Within PBEsol, ZrVCu2Sn4 (space group P4mm) (on the lattice of ZrVCu2Ge4) is found to have a computed bandgap energy of 0.00 eV.

Within rev-vdW-DF2, NS (space group P21/c, no. 14) (remark: doubtful) is found to have an electron effective mass of 2.13 m0.

Within PET-OMat-S+D3(BJ) (machine-learned potential), C11H8BrN3O (space group P-1, no. 2) (at a pressure of 3 GPa) is found to have an average volume per atom of 9.0 Å^3/atom. Experiment gives C11H8BrN3O (P-1) at ambient pressure a volume of 11.07 Å³/atom (298 K, diffraction).

SnMo3S2Te6 (space group P3m1) was studied in r²SCAN, where its density of states within about 0.4 eV of the Fermi energy equals 0.239 states/eV per atom.

Within HSE06+D3(BJ), C4H10N2S4 (space group P21/c) (+4.5% shear strain between [010] and [001]) is found to have a computed lowest direct bandgap of 1.567 eV and a harmonic mean of the directional hole effective masses of 1.323 m0.

Within PBEsol, PbAg2GeO4 (space group I222, no. 23) (at a pressure of 8 GPa) is found to have an average volume per atom of 13.5 Å^3/atom.

Sn2Pb3Se3Te2 (space group R-3m, no. 166) was studied in r2SCAN+rVV10, where its computed bandgap energy equals 0.26 eV.

Sn4SO7 (space group R3) was studied in vdW-DF2, where its ΔHf equals -1.22 eV/atom.